DFT results

| Crystal | Symmetry | System | Functional | Remark | Result | expt. |
|---|---|---|---|---|---|---|
| tetragonal SnSi3 | P-4m2, #115 | neutral Si vacancy (V_Si) (next to 2 Si and 2 Sn), 32-atom supercell, Si-rich conditions | PBEsol | - | defect formation enthalpy ΔH_f 2.09 eV | - |
| rhombohedral Ga3AlO6 | R3, #146 | N-for-O substitution (N_O) (site 1 of 2), 8.33% N-doped | HSE06@PBE | doubtful | computed widest gap in the density of states around E_F 2.198 eV | Al0.5Ga1.5O3 (alloy, monoclinic beta, C2/m): band gap = 5.15 eV (film, XPS energy loss onset) |
| FeB-type YPt | Pnma | (010) surface, 4.5 Å film | PBE | - | computed electronic band gap 0.00 eV | - |
| SrIn2P2 | P63/mmc | (11-20) surface, 6.1 Å film | PBE | doubtful: it includes the strain energy of another functional's geometry | surface formation energy 0.84 J/m² | - |
| orthorhombic Cs3KPd2Cl8 | Fmmm, #69 | - | r2SCAN | doubtful: it includes the strain energy of another functional's geometry | Cs2PdCl4–K2PdCl4 mixing energy (P4/mmm endmembers as reference) 6.561 meV atom⁻¹ | - |
| (001)-oriented orthorhombic perovskite strontium tin oxide surface | Pnma, #62 | 5.8 Å slab | CHGNet 0.3.0 (machine-learned potential) | - | surface formation energy 0.81 J/m² | - |
| (11-20)-oriented trigonal CoNiAsSb surface | P3m1, #156 | 5.6 Å slab | PBEsol | - | mean nearest-neighbour (NN) spacing 2.338 angstrom; slab thickness between the outermost nuclei 4.074 angstrom; shortest interatomic distance 2.244 angstrom | - |
| Mg2SiO4 | Fd-3m | neutral Si vacancy, 56-atom cell | r2SCAN+D3(BJ) | - | net magnetic moment of the simulation cell (spin only) 4 μB; maximum local spin moment 0.724 μB | - |
| orthorhombic silver(I) nitrite | Imm2, #44 | - | rVV10 | - | computed minimum direct band gap 1.615 eV | - |
| PtGa | P213 | (001) surface, 5.0 Å film | PBE | - | near-Fermi-level density of states (DOS, window half-width ≈ 0.2 eV) 0.454 states/eV per atom | - |
| hexagonal tantalum(IV) selenide | P63/mmc, #194 | two-dimensional structure, 3 ML | PBE+D3(BJ) | - | mean nearest-neighbour (NN) spacing 2.596 angstrom; thickness t measured between outermost atomic centres 16.09 angstrom; average spacing between neighboring layers 6.358 angstrom | - |
| HfSnS2Se2 | Pm | sheet, 2 layers | PBE+D3(BJ) | - | cleavage energy 0.36 J/m² | - |
| (010)-oriented orthorhombic Ba2Bi3 surface | Immm, #71 | 11.7 Å slab | revPBE+D3(BJ) | doubtful: it includes the strain energy of another functional's geometry | surface formation energy 0.71 J/m² | - |
| rhombohedral PbSnSTe | R3m, #160 | - | PET-OMat-S (machine-learned potential) | doubtful: the cell is unstable against strain in DFT | G_Hill 12.32 GPa; Hill-averaged Young's modulus 32.99 GPa; elastic tensor component C11 62.15 GPa; elastic tensor component C12 29.46 GPa; elastic tensor component C13 25.60 GPa; elastic tensor component C33 35.78 GPa | - |
| (001)-oriented rock-salt indium mononitride surface | - | 9.3 Å slab | PBEsol | doubtful | near-Fermi-level density of states (DOS, window half-width ≈ 0.2 eV) 0.069 states/eV per atom | - |
| Cs3TeF | Pm-3m | neutral Te vacancy, 35-atom cell | HSEsol | - | computed widest gap in the density of states around E_F 1.872 eV; computed energy gap between occupied and unoccupied states 0.938 eV | - |